Crystal; Symmetry; Theory; Average volume per atom [Å³/atom]; measured
Ba4As2ClBr; P2/m; r2SCAN; 37.9; -
orthorhombic ordered W₀.₇₅Mo₀.₂₅Ta₂; Immm; r2SCAN; 17.2; -
orthorhombic TaPd₂; Immm; HSE06; 15.5; volume 15.36 Å³/atom (diffraction)
BNbO4; F-43m; BEEF-vdW; 18.6; BNbO4 (I41/amd): volume 8.81 Å³/atom (diffraction)